Calculated properties

silica in No. 180, +1% (10-10) biaxial strain
functional: non-SCC DFTB (tight binding)
volume per atom: 13 A^3/atom
measured: unstrained SiO2 (P6222): volume 13.23 Å³/atom (diffraction)

wurtzite AlP in P63mc
functional: PW91
volume per atom: 21 A^3/atom

AlInSb2 in No. 31, -0.75% (100) biaxial strain
functional: PBE
volume per atom: 33 A^3/atom

VGaCGe in No. 156
functional: PET-OMat-S (machine-learned potential)
volume per atom: 16 A^3/atom